Calculations on CrO6Sr2V (Fm-3m) with r2SCAN yield a largest spin moment on one atom of 2.640 μB. Calculations on TiVRe (Imma) with PBE yield a density of states within about 0.2 eV of the Fermi level of 0.497 states/eV per atom. Calculations on HfSn3Se8 (Pm-3m) with PBEsol yield a volume of 24.9 Å³/atom. As measured, LiAlO2 (P41212) has a volume of 10.52 Å³/atom (diffraction). Calculations on LiAlO2 (lithium metaaluminate) (R-3m) with rigid-ion Morse (force field) yield a volume of 9.9 Å³/atom. With HSE06, we obtain for O6Si2Zr (C222) a calculated band gap of 6.74 eV. With PBE, we obtain for Al4Cu3NiTi4 (Pm) (under biaxial strain of +1.5% in the (001) plane, other dimensions fixed) a density of states within about 0.4 eV of the Fermi level of 0.841 states/eV per atom, a spin polarisation near the Fermi level of 3.44 %, a largest spin moment on one atom of 0.845 μB, an energy relative to the unstrained cell of 5.721 meV/atom and a mean in-plane stress, positive in tension of 4.243 GPa. Calculations on orthorhombic Ba2SiO4 (Pnma) with PBEsol yield a longest distance from Ba to its first shell of neighbours of 2.843 Å. In experiments on B6Ba2MgO12 (R-3), the optical gap is 6.97 eV (single crystal, UV transmission cut-off). With PBE, we obtain for B6Ba2MgO12 (R-3) a calculated band gap of 5.20 eV. In experiments on Au (Fm-3m), the volume is 16.88 Å³/atom (293 K, diffraction). With SevenNet-l3i5 (machine-learned potential), we obtain for Au (Fm-3m) a volume of 18.1 Å³/atom. Calculations on Ag2Li2OI2 (I4/mmm) (on the lattice of Na2Li2OI2) with HSE06@PBE yield a calculated smallest direct gap of 3.521 eV. When V (Im-3m) is measured, the shear modulus is 46.7 GPa (A2), the Young's modulus is 130.9 GPa (bcc, polycrystal), the C11 is 228.7 GPa (cubic, single crystal, 300 K) and the C12 is 120 GPa (single crystal, 298 K). With r2SCAN, we obtain for V (vanadium) (Im-3m) a density of states within about 0.2 eV of the Fermi level of 1.667 states/eV per atom, a mean Fermi velocity of 4.126 10⁵ m/s, a shear modulus (Hill average) of 25.42 GPa, a Young's modulus (Hill average) of 73.04 GPa, an elastic constant C11 of 274.6 GPa and an elastic constant C12 of 150.7 GPa. Calculations on W4SeTe7 (P3m1) with PET-OMat-S (machine-learned potential) (remark: doubtful: it includes the strain energy of another functional's geometry) yield an energy of formation of -0.12 eV/atom.